First-principles data

SevenNet-0 (machine-learned potential) predicts that Cd5Zn2Se2Te5 (space group #160) has an elastic constant C44 of 10.00 GPa, a Poisson's ratio (Hill average) of 0.370, a longitudinal speed of sound in a polycrystal of 3.076 km/s, a transverse speed of sound in a polycrystal of 1.397 km/s and an elastic Debye temperature of 147.0 K. MACE-MPA-0 (machine-learned potential) predicts that CoTi2Cu2 (space group P-3m1) has a volume of 13 Å³/atom. TPSSh gives orthorhombic-I ZrO2 (space group #61) (shear strain of +3% between the [010] and [001] directions) a theoretical smallest direct gap of 4.922 eV. Experimentally, unstrained ZrO2 (monoclinic, P21/c) has a smallest direct gap of 5.3 eV (electron energy loss spectroscopy). r²SCAN+rVV10 predicts that CAuClSe (space group #63) has a hole mass (harmonic mean over directions) of 1.189 m_e. DFT-PBEsol predicts that MoSiGe (space group #153) (-1.5% equibiaxial strain in (11-20)) has an energy relative to the unstrained cell of 9.682 meV/atom and a mean in-plane stress, positive in tension of -7.466 GPa. DFT (r2SCAN) gives AgCuAlInS4 (space group #82) a shear modulus (Hill average) of 24.42 GPa, a Young's modulus (Hill average) of 66.01 GPa, an elastic constant C11 of 95.93 GPa, an elastic constant C12 of 68.01 GPa and an elastic constant C13 of 62.49 GPa. r²SCAN+SOC gives Ba6Zn2GaIn3 (space group Immm) (remark: doubtful: it includes the strain energy of another functional's geometry) an energy of formation of -0.4 eV/atom. evGW0@PBEsol gives B3Sb2As (space group #156) a theoretical band gap of 1.3 eV.